tetragonal V-Ir-Al compound VIrAl2 (P4/mmm, #123)
functional: HSE06 hybrid DFT
volume: 13.8 Å³/atom

La5YAu4Zn2 (I4mm)
functional: HSE06 hybrid DFT
volume: 26.4 Å³/atom

tetragonal ordered Hf1.5Ti0.5Rh (P4mm, #99), (001) biaxial strain, ε = -0.75%
functional: PET-OMAD-S (machine-learned potential)
volume: 17.3 Å³/atom

PdZn3 (I4/mmm)
functional: PET-OMAD-S (machine-learned potential)
volume: 13.6 Å³/atom

TiSn2Se6 (C2/m), -3.6% uniaxial strain along [010]
functional: DFT-LDA
volume: 23.2 Å³/atom

MgCd2S2Te (P3m1)
functional: DFT (PBEsol)
volume: 27.0 Å³/atom

rhombohedral ordered Zn0.5Mg0.5Se0.25Te0.75 (R3m, #160), uniaxial strain ∥ [11-20]: -1%
functional: PET-MAD-S 1.6 (machine-learned potential)
volume: 29.1 Å³/atom

trigonal Rh3Ag2Sb (rhodium silver antimonide) (P-3m1, #164), (0001) biaxial strain, ε = +2.4%
functional: r2SCAN+SOC
volume: 16.3 Å³/atom

tetragonal MgGa2Te4 (magnesium gallium telluride) (I-4, #82)
functional: MS1
volume: 33.1 Å³/atom

trigonal MgZn5S6 (magnesium zinc sulfide) (P3m1, #156)
functional: DFT (PBEsol)
volume: 19.7 Å³/atom

trigonal WTi2SiC4 (P3m1, #156)
functional: HSE06 hybrid DFT
volume: 12.2 Å³/atom

hexagonal Zr4GeC2S (P-6m2, #187)
functional: r2SCAN+rVV10
volume: 16.0 Å³/atom

Mo2Ru (I4/mmm)
functional: BEEF-vdW
volume: 15.5 Å³/atom

tetragonal ordered PtS0.5Se0.5 (P-4m2, #115), uniaxial strain ∥ [110]: -1%
functional: DFT (PBEsol)
volume: 19.7 Å³/atom

orthorhombic LaYGaSi (lanthanum yttrium gallium silicide) (Amm2, #38)
functional: DFT (PBEsol)
volume: 24.0 Å³/atom

monoclinic ordered Sr1.5Ca1.5Ga2As4 (C2, #5)
functional: r2SCAN+D3(BJ)
volume: 25.2 Å³/atom

YSc2AlN4 (Cmmm), +1.2% biaxial strain in the (010) plane
functional: rSCAN
volume: 11.6 Å³/atom

Ir2Cu2Pt (C2/m)
functional: HSE03
volume: 13.6 Å³/atom

tetragonal GaAl2As3 (gallium aluminum arsenide) (I-4m2, #119), (110) biaxial strain, ε = +2.4%
functional: DFT (PBEsol)
volume: 23.4 Å³/atom

cubic Y3GeC (Pm-3m, #221)
functional: r2SCAN meta-GGA
volume: 22.3 Å³/atom

TaZr2Se6 (P-3m1)
functional: r2SCAN+D3(BJ)
volume: 24.2 Å³/atom

Mn2As (P4/nmm), +1% uniaxial strain along [100]
functional: DFT (PBEsol)
volume: 13.1 Å³/atom
measured: unstrained Mn2As (P4/nmm): volume = 14.86 Å³/atom (diffraction)

tetragonal Ta-Al compound TaAl4 (I4/m, #87)
functional: HSE06 hybrid DFT
volume: 16.2 Å³/atom

TiGeSi2O8 (Immm), -0.8% biaxial strain in the (001) plane
functional: r2SCAN meta-GGA
volume: 8.7 Å³/atom